Simulation summary

When the (010) surface of Fe2Co in Fmmm (7.9 Å film) is calculated with PBEsol, the average nearest-neighbor distance ⟨d_NN⟩ is 2.386 Å, the distance between the top and bottom atomic planes of the slab is 5.982 Å and the shortest interatomic contact is 2.337 Å.
We ran PBEsol on a (10-10)-oriented surface of TaMoN2 in P-3m1 (5.0 Å thick) and found that its E_surf is 2.19 J/m2.
When Ga4P2AsSb in Cm is calculated with PBEsol, the a-axis lattice constant is 13.25 Å, the lattice constant b is 4.000 Å, the c-axis length is 6.938 Å, the ρ_calc is 4.928 g/cm3, the average nearest-neighbor distance ⟨d_NN⟩ is 2.399 Å and the β angle of the conventional unit cell is 100.0 deg.
We ran PET-MAD-S 1.6 (machine-learned potential) on Si substituting for P in In4AsP3 in P-43m (1 in 12) and found that its substitution energy E_sub is 1.60 eV.
When MgCdZn6O8 in Pm is calculated with r2SCAN, the mean atomic volume is 12.4 Å³/atom.
We ran PBEsol on a (10-10)-oriented surface of delafossite CuInO2 (4.8 Å thick) and found that its workfunction is 5.43 eV.
When a (010)-oriented surface of AlB2N3 in Cm (4.0 Å thick) is calculated with PBE, the average nearest-neighbor distance ⟨d_NN⟩ is 1.549 Å, the distance between the top and bottom atomic planes of the slab is 2.803 Å and the shortest interatomic contact is 1.441 Å.
Experiment gives SiO2 (amorphous) an electron affinity of 0.9 eV (300 K, approximate). When the (110) surface of orthorhombic tridymite (SiO2) in C2221 (4.4 Å film) is calculated with PBEsol, the electron affinity (EA) is 2.89 eV.
When a substitutional B impurity at the Al site in InGaAlAs3 in P3m1 (on 1 of 4 sublattice sites) is calculated with HSE06, the theoretical largest E_g near the Fermi energy is 0.712 eV and the theoretical gap between the highest occupied and lowest unoccupied levels is 0.712 eV.
When a neutral O monovacancy (3-fold site) in Sr2HfSnO6 in C2/m (30-atom supercell, referenced to the pure elements) is calculated with r2SCAN, the E_f is 5.16 eV.
We ran PBEsol on AgSbS3 in C2/m and found that its E_f is 0.00 eV per atom.
When BaPbSr2Sn4O12 in P4/mmm is calculated with LDA (remark: doubtful), the hole effective mass m_h* harmonically averaged over directions is 1.117 m_e.
When a (11-20)-oriented surface of WSiC2 in P6_3mc (4.6 Å thick) is calculated with PBE, the D(E) averaged from about 0.2 eV below to about 0.2 eV above E_F is 0.318 states/eV per atom.
We ran PBE on VMoCo4 in C2/m and found that its theoretical energy gap is 0.00 eV.
Measurements on InSe (layered, R3m) find an electron affinity of 4.45 eV (few layers). We ran r2SCAN+D3(BJ) on a sheet of monoclinic InSe in C2/m (1 layer) and found that its electron affinity (EA) is 3.59 eV.
When RhCo in P-6m2 (under +2% of biaxial strain in the (0001) plane) is calculated with PBEsol, the D(E) averaged from about 0.4 eV below to about 0.4 eV above E_F is 1.251 states/eV per atom, the spin polarization near E_F is -7.61 % and the maximum atom-resolved spin moment is 1.920 Bohr magnetons.